According to SevenNet-0 (machine-learned potential), Pt2CuB [P-3m1] (remark: doubtful: it relaxed to a cell whose proportions differ from the given one's by over 8%; without LO-TO splitting) has a highest phonon wavenumber at q = 0 (without LO–TO splitting) of 436 cm⁻¹. At the HSE06 level, monoclinic ordered PbSnTeS0.5Se0.5 [Cm] (remark: doubtful) shows a hole effective mass (harmonic mean over directions) of 0.131 m_0. According to LDA, monoclinic Cs3KRb2Au3F3 [Cm] has a computed minimum direct band gap of 0.998 eV. At the r2SCAN level, monoclinic ordered Si0.5Ge2.5N4 [Cc] (remark: doubtful: two programs disagree under PBEsol) shows a heat of formation of -0.3 eV atom⁻¹. At the HSE06 level, monoclinic TlVBr6 [C2/m] (remark: doubtful: it relaxed to a cell whose proportions differ from the given one's by over 8%) shows a mean atomic volume of 39 Å³ per atom. According to HLE17, YZnPS [R-3m] (remark: doubtful) has a CBM effective mass of 0.24 m_0. At the PBEsol level, Cs4ZnP2 [R-3m] (+1.6% biaxial strain in the (0001) plane, other dimensions held) (remark: without LO-TO splitting) shows a highest phonon wavenumber at q = 0 (without LO–TO splitting) of 406 cm⁻¹. At the HSE06 level, orthorhombic BeMn2O3 [Imm2] (remark: not the ground state) shows a computed band gap of 1.7 eV. According to HSE06, monoclinic ordered CuGaSe1.5S0.5 [C2] (at 4 GPa) has a computed minimum direct band gap of 1.770 eV. In experiments on CuGaSe1.5S0.5 (alloy, I-42d) at ambient pressure, the optical gap is 1.67 eV (absorption). At the HSE06 level, tetragonal ordered MgHf0.5Zr1.5In3 [I4mm] shows a mean atomic volume of 22 Å³ per atom. At the LDA level, CuGaS2 [R-3m] shows a mean atomic volume of 19 Å³ per atom. Experiment gives CuGaS2 (I-42d) a volume of 18.72 Å³/atom (diffraction). At the r2SCAN level, orthorhombic MgNiO2 [Pmmm] shows a net spin moment of 0.0 μB/atom.